Ge9Sn [R3m] by revTPSS (remark: doubtful) -> density of states within about 0.2 eV of the Fermi energy 0.041 states/eV per atom
trigonal Y$_3$Sc$_2$AlN$_6$ [P3m1], P3m1-ordered, unlike-pair fraction 14% by DFT-PBE -> average volume per atom 12.6 Å3/atom
SnTiTe4 [P-3m1], at 3 GPa by rev-vdW-DF2 -> lattice constant a 3.885 angstrom, c-axis lattice parameter 12.56 angstrom, density 6.848 g cm⁻³, average distance from each atom to its closest neighbor 2.848 angstrom, smallest first-neighbour distance of tellurium 2.775 angstrom, d$_{max}$ from Te to its first coordination shell 2.920 angstrom
cubic Ag$_3$Sb [Pm$\bar{3}$m], P = 10 GPa by DFT-PBEsol -> lattice constant a 4.095 angstrom, density 10.77 g cm⁻³, average distance from each atom to its closest neighbor 2.895 angstrom, smallest first-neighbour distance of antimony 2.895 angstrom, d$_{max}$ from Sb to its first coordination shell 2.895 angstrom, ΔV/V$_0$ -7.638 % [measured: Ag3Sb (dyscrasite, Pmm2) at ambient pressure: density = 9.71 g/cm³ (measured specific gravity)]
tetragonal HfZr$_3$N$_4$ [P4/mmm], -2.4% (001) biaxial strain by DFT-PBE (remark: doubtful) -> ΔE vs. the undeformed cell 28.21 meV atom⁻¹
low cristobalite (silicon(IV) oxide), -1% [110] uniaxial strain by non-SCC DFTB (tight binding) -> ΔE vs. the undeformed cell 0.262 meV atom⁻¹, uniaxial tensile stress (negative in compression) -0.604 GPa
TiTaO4 [Cmmm], -1% uniaxial strain along [010] by DFT-PBE -> density of states within about 0.2 eV of the Fermi energy 0.528 states/eV per atom, spin polarization ratio near the Fermi energy 58.52 %, maximum site-projected spin moment 0.509 Bohr magnetons, ΔE vs. the undeformed cell 1.296 meV atom⁻¹, uniaxial tensile stress (negative in compression) -3.327 GPa
4H-carborundum [P6$_3$mc], +1.5% (0001) biaxial strain by Vashishta (force field) -> average volume per atom 10.5 Å3/atom [measured: unstrained SiC (R3m): volume = 10.35 Å³/atom (diffraction)]
hexagonal BaAlPO$_3$F$_2$ [P$\bar{6}$2c] by revPBE -> calculated smallest direct gap 0.510 eV
stannite-type Cu$_2$HgSiTe$_4$ by DFT-PBEsol -> elastic tensor component C$_{44}$ 31.80 GPa, VRH Poisson's ratio 0.322, longitudinal sound velocity v$_l$ (polycrystalline) 3.633 km/s, v$_t$ (polycrystal) 1.862 km/s, Debye characteristic temperature from elastic data 206.2 K
trigonal In$_3$PAsSb [P3m1] by PW91 -> calculated E$_{gap}$ 0.00 eV
monoclinic Cu$_6$Al$_5$ [C2/c], +2% (001) biaxial strain by DFT-PBEsol -> d$_{max}$ from Cu to its first coordination shell 2.681 angstrom, perpendicular strain ε$_⊥$ along the (001) normal -2.436 %
indium monophosphide, +1.5% (001) biaxial strain by PBE+D3(BJ) (remark: without LO-TO splitting) -> highest optical phonon frequency at Γ 292 cm^-1 [measured: unstrained InP (zinc blende, F-43m): highest zone-centre phonon = 302 cm⁻¹ (confocal micro-Raman)]
MnNi3F8 [P2/m] by DFT-HSE06 -> maximum site-projected spin moment 4.613 Bohr magnetons
hexagonal CaCu$_5$ [P6/mmm], +1% (0001) biaxial strain by DFT (LDA) -> density of states within about 0.2 eV of the Fermi energy 0.413 states/eV per atom
tetragonal Bi$_2$FeAlO$_6$ [P4/mmm], P = 8 GPa by PBEsol+U (remark: doubtful) -> net magnetic moment μ 0.50 μB per atom
cubic Pb$_3$SnO [Pm$\bar{3}$m] by optB88-vdW -> incompressibility 53 GPa
orthorhombic CaMoO$_3$ [Cmcm], -1.5% (001) biaxial strain by DFT-PBEsol -> average volume per atom 10.8 Å3/atom [measured: unstrained CaMoO3 (Pnma): volume = 11.84 Å³/atom (diffraction)]
NiFeSb [F-43m] by DFT-r2SCAN (remark: not the ground state) -> calculated E$_{gap}$ 0.00 eV
monoclinic Cs$_3$KAg$_2$Sb$_2$ [Pm] by LAK -> calculated E$_{gap}$ 1.40 eV
rhombohedral InSbI$_6$ [R3] by PBE+D3(BJ) -> density 5.252 g cm⁻³, average distance from each atom to its closest neighbor 2.955 angstrom, lattice constant a 7.311 angstrom, c-axis lattice parameter 20.45 angstrom, mean In-site bond distance (CN = 6) 2.947 angstrom
rhombohedral LiBiTi$_2$O$_6$ [R3], +2% (0001) biaxial strain by DFT-r2SCAN -> ΔE vs. the undeformed cell 7.779 meV atom⁻¹, average in-plane normal stress (+ tensile, − compressive) 5.300 GPa
NiAs-type MoN [P63/mmc] by DFT (LDA) -> density of states within about 0.2 eV of the Fermi energy 0.467 states/eV per atom, mean Fermi velocity ⟨v$_F$⟩ 6.937 10⁵ m/s
orthorhombic dicobalt germanide [Pnma], +2% (010) biaxial strain by DFT-PBEsol -> average volume per atom 11.4 Å3/atom
rhombohedral Pb$_4$SnSe$_5$ [R$\bar{3}$m], -1% (0001) biaxial strain by PET-OMAD-S (machine-learned potential) -> average volume per atom 27.8 Å3/atom
YCl3, sheet, +1.5% biaxial strain in its plane by DFT-r2SCAN -> lowest optical phonon frequency at Γ (imaginary shown as negative) 50.98 cm^-1
alpha-TiNBr [Pmmn] by DFT (LDA) (remark: doubtful) -> effective mass of electrons 0.21 m_0
CuPt-ordered Ga$_2$PAs by PET-OMat-S (machine-learned potential) -> G$_{Hill}$ 42.57 GPa, aggregate Young's modulus Y (VRH) 105.0 GPa, elastic tensor component C$_{11}$ 128.7 GPa, elastic tensor component C$_{12}$ 37.51 GPa, elastic tensor component C$_{13}$ 29.51 GPa, elastic tensor component C$_{33}$ 140.5 GPa
Hf2CoPtSi4 [Pm], +4.5% biaxial strain in the (001) plane, other dimensions held by DFT-PBE -> density of states within about 0.2 eV of the Fermi energy 0.451 states/eV per atom
monoclinic SnZrSe$_3$Te [P2$_1$/m] by PBE+D3(BJ) -> average volume per atom 26.6 Å3/atom
rhombohedral Hf$_2$Ti$_2$CN$_3$ [R3m] by PET-OMat-S (machine-learned potential) -> average volume per atom 10.9 Å3/atom
cubic IrSn$_2$ [Fm$\bar{3}$m], P = 2 GPa by DFT-PBE -> density of states within about 0.2 eV of the Fermi energy 0.413 states/eV per atom, mean Fermi velocity ⟨v$_F$⟩ 7.846 10⁵ m/s